Simulation summary

Task: estimate the DFT-r2SCAN result for GaNiAs in F-43m (fixed NiSiAs cell).
Answer: N(E) within ~0.2 eV of E_F 0.300 states/eV per atom, average v_F 6.992 10⁵ m/s and maximum local spin moment 0.000 Bohr magnetons

Q: What does DFT-PBEsol give for SiSn in P63mc?
A: The bulk elastic modulus is 62 GPa.

Q: What does DFT-PBE give for FeYGe3 in Cmmm?
A: The maximum local spin moment is 0.000 Bohr magnetons.

Q: What does SevenNet-0 (machine-learned potential) give for WCdCu2O4 in I4mm?
A: The lowest zone-center optical phonon frequency (negative if imaginary) is -206.4 1/cm.

Q: What does rSCAN give for Ca2HfSnO6 in P4/mmm (remark: doubtful)?
A: The m_h* (harmonic average over directions) is 1.390 m_e.

Q: What does RPBE give for Ti2LaKO6 in P4/mmm (P4/mmm site ordering, fraction of unlike pairs = 67%) (remark: doubtful: it includes the strain energy of another functional's geometry)?
A: The ΔE relative to the P4/mmm ordered structure (33% unlike pairs) is 18.55 meV per atom.

Q: What does HSE06@PBE give for WSSe in P3m1?
A: The theoretical VBM–CBM gap is 1.09 eV.
Experiment gives WSSe (P3m1) an optical gap of 1.84 eV (film, 1 layer, photoluminescence band centre).

Q: What does DFT-r2SCAN give for GeSi3O8 in P3 (-1.5% biaxial strain parallel to (0001), zero out-of-plane strain)?
A: The average nearest-neighbor distance is 1.616 Å, the shortest O–X distance (X in the first shell) is 1.599 Å and the d_max from O to its first coordination shell is 1.732 Å.

Q: What does SevenNet-0 (machine-learned potential) give for CoPd in P-3m1 (-1% equibiaxial strain in (0001)) (remark: not the ground state)?
A: The V/N is 13.4 Å³ per atom.

Q: What does PET-MAD-S 1.6 (machine-learned potential) give for TiGeO4 in Cmmm (+2% equibiaxial strain in (100))?
A: The elastic strain energy is 13.54 meV per atom and the average of the two in-plane principal stresses (tension taken as positive) is 10.61 GPa.

Task: estimate the DFT-PBE result for a sheet of GaInSSe (strained -0.5% along both in-plane axes) (remark: doubtful).
Answer: valence band maximum below the vacuum level 5.96 eV

Q: What does DFT-PBE give for WMoCaSrO8 in I-4 (+3% biaxial strain parallel to (001), zero out-of-plane strain)?
A: The elastic strain energy is 10.92 meV per atom and the average of the two in-plane principal stresses (tension taken as positive) is 3.984 GPa.

Q: What does DFT-PBE give for SnGe7Si4 in Cm?
A: The formation energy is 0.06 eV/atom.

Q: What does Stillinger-Weber (force field) give for CdHg4S4Te in R3m?
A: The elastic stiffness coefficient c44 is 20.92 GPa.

Task: estimate the DFT-r2SCAN result for AsI3 in R-3 (pressurized to 4 GPa).
Answer: m_h* (harmonic average over directions) 0.630 m_e

Q: What does DFT-PBEsol give for grattarolaite (Fe3PO7) (-2.25% biaxial strain parallel to (0001), zero out-of-plane strain) (remark: not the ground state)?
A: The maximum local spin moment is 3.677 Bohr magnetons, the elastic strain energy is 10.52 meV per atom and the average of the two in-plane principal stresses (tension taken as positive) is -6.579 GPa.
As measured, unstrained Fe3PO7 (rhombohedral, non-centrosymmetric, R3m) has an ordered moment of 4.3 μB (powder, for Fe).

Task: estimate the DFT-PBEsol result for PdPt3Si4 in Pm.
Answer: unit-cell edge length a 5.558 Å, b lattice parameter 3.579 Å, cell length c 5.955 Å, calculated density 11.27 g/cc, average nearest-neighbor distance 2.423 Å and conventional unit cell angle β 90.11 degrees

Task: estimate the DFT-PBEsol result for In3PAs2 in P63mc.
Answer: calculated density 5.335 g/cc, average nearest-neighbor distance 2.590 Å, unit-cell edge length a 4.244 Å, cell length c 20.96 Å and ⟨d_NN⟩ (In site, 4-fold coordination) 2.606 Å

Q: What does DFT-r2SCAN give for WTaC2 in Pmm2 (-1% equibiaxial strain in (001))?
A: The V/N is 10.8 Å³ per atom.

Q: What does HSE06@PBE give for Ge2SiN4 in Cc?
A: The theoretical minimum vertical band gap is 4.229 eV.

Q: What does DFT-PBE give for D03 SnNi3?
A: The unit-cell edge length a is 5.938 Å, the calculated density is 9.351 g/cc and the average nearest-neighbor distance is 2.571 Å.
In experiments on SnNi3 (Fm-3m), a = 5.98 Å (Fe3Al type (D0_3)).

Task: estimate the DFT-PBEsol result for HfSiO4 in P-6m2 (remark: without LO-TO splitting).
Answer: highest phonon wavenumber at q = 0 (without LO–TO splitting) 1176 1/cm
Experimentally, HfSiO4 (I41/amd) has a highest zone-centre phonon of 1022 cm⁻¹ (powder, Raman spectroscopy).

Q: What does PET-MAD-S 1.6 (machine-learned potential) give for WSnNa6O8 in P2?
A: The lowest zone-center optical phonon frequency (negative if imaginary) is 75.17 1/cm.

Task: estimate the DFT (LDA) result for Co3Fe5B4 in Cm (-2.4% biaxial strain parallel to (010), zero out-of-plane strain) (remark: doubtful).
Answer: N(E) within ~0.4 eV of E_F 1.024 states/eV per atom